First-principles data

rev-vdW-DF2 gives ordered Ga₀.₇₅Al₀.₂₅As in P4̄m2, no. 115 a computed maximum gap around the Fermi energy of 0.630 eV and a computed highest occupied to lowest unoccupied eigenvalue gap of 0.630 eV. Measurements on Ga0.75Al0.25As (alloy, F-43m) find a band gap of 1.81 eV (film, 300 K, direct, reflectivity).
HSE06 gives the neutral N vacancy (V_N) (site 1 of 2) in boron nitride in P6̄m2, no. 187 (48-atom cell) a computed maximum gap around the Fermi energy of 2.832 eV, a computed highest occupied to lowest unoccupied eigenvalue gap of 0.724 eV, a total magnetization of the cell of 1 μ_B and a largest single-site spin moment (m_max) of 0.098 μ_B. In the lab, undoped BN (P-6m2) shows an optical gap of 6.04 eV (deep-UV cryogenic micro-photoluminescence of the exciton).
HSE06 gives the AgCu₅(010) surface in Cmmm, no. 65 (5.5 Å film) a computed band-gap energy of 0.00 eV.
HISS predicts that the (110) surface of Rh3Pd in P4/mmm (7.6 Å film) (remark: doubtful: it includes the strain energy of another functional's geometry) has a γ_surf of 2.43 J/m2.
HSE06 gives Y₃CuAl₃Si₂ in P6̄2m, no. 189 (remark: doubtful: it includes the strain energy of another functional's geometry) a formation energy of -0.71 eV per atom.
HSE06 predicts that EuCuGa₃ in I4mm, no. 107 (remark: not the ground state; doubtful: it includes the strain energy of another functional's geometry) has a formation energy of -0.42 eV per atom.
HISS gives the NH₄At(110) surface in P4̄3m, no. 215 (9.2 Å film) a computed direct band gap of 3.526 eV.
HSE06 gives MgHfZrIn in Pmmm, no. 47 a mean atomic volume of 21.6 A^3/atom.
PBEsol gives the Co₄Ni₃(0001) surface in P6₃/m, no. 176 (5.9 Å film) an electron work function of 5.16 eV.
r2SCAN predicts that CuPd7Ag10 in Cm (middle pair) (remark: doubtful: the reference from which the result counts may be unsound) has a defect pairing energy (negative when pairing is favourable) of 0.070 eV.
r2SCAN gives Si at the O position (Si_O) (next to 4 Ca) in cubic pyrochlore calcium pyroniobate (1 in 28) a substitutional energy of 10.48 eV.
r2SCAN gives Ti₂PtCu in P4/mmm, no. 123 an a-axis length of 3.909 Å and a unit-cell edge length c of 3.846 Å.
r2SCAN+rVV10 gives a neutral Mn antisite on the S site (Mn_S) in manganese(II) fluorosulfate in P3̄, no. 147 (33-atom cell, from the pure elements) (remark: doubtful) an energy of formation of 0.60 eV.
r2SCAN gives Rb3K2AgSb2 in R-3m a computed direct band gap of 1.463 eV.
r2SCAN gives a neutral As antisite on the Sb site (As_Sb) (site 1 of 2) in Al₆P₃AsSb₂ in Pm, no. 6 (24-atom cell) an average displacement of first-nearest-neighbor atoms away from the defect site of -0.144 Å and a maximum host-atom displacement Δr_max of 0.163 Å.
PBEsol predicts that Ce at the La position (Ce_La) in La₆Ga₂NO in I4/mmm, no. 139 (1 in 18) has a DOS within ~0.4 eV of E_F of 0.823 states/eV per atom, a near-E_F spin polarization of 15.26 %, a total magnetization of the cell of 0.799 μ_B and a largest single-site spin moment (m_max) of 0.584 μ_B.
r2SCAN+SOC gives Hf₃Zr₉Mo₃C₁₃F₂ in P1, no. 1 (close pair) a DOS within ~0.4 eV of E_F of 0.321 states/eV per atom.
r2SCAN+rVV10 gives Ni substituting for Pt in LuPtAs in P63/mmc (1 in 12) a DOS within ~0.4 eV of E_F of 0.245 states/eV per atom.
HSE06 gives CaCoTeO5 in C2/c a largest single-site spin moment (m_max) of 2.584 μ_B.
HSE06+BSE gives Sr₆TiO₈ in Fm3̄m, no. 225 a ground-state direct-exciton binding energy of 1.353 eV, a photon energy of the first optically allowed exciton resonance of 3.542 eV and a refractive index n at 589 nm with electron-hole interaction of 2.003.
HSE06 gives the (110) surface of GeSi2 in I41/amd (9.6 Å film, hydrogen-capped) an ionization energy of 5.35 eV.
r2SCAN predicts that As at the Sb position (As_Sb) (4-fold site) in Sr₂PdCu₄Sb₃ in C222, no. 21 (1 in 9) has an a-axis length of 6.251 Å, a b of 6.258 Å, a unit-cell edge length c of 10.61 Å, a ⟨d⟩ from the doped site to its 4 NNs of 2.436 Å and a relative change in mean atomic volume of -1.176 %.
r2SCAN gives the neutral Rh vacancy (V_Rh) in NbRhPtPd in I4̄m2, no. 119 (32-atom cell) a DOS within ~0.4 eV of E_F of 0.631 states/eV per atom.
r2SCAN predicts that the W₂Al(112̄0) surface in P3̄m1, no. 164 (11.1 Å film) has a computed band-gap energy of 0.00 eV.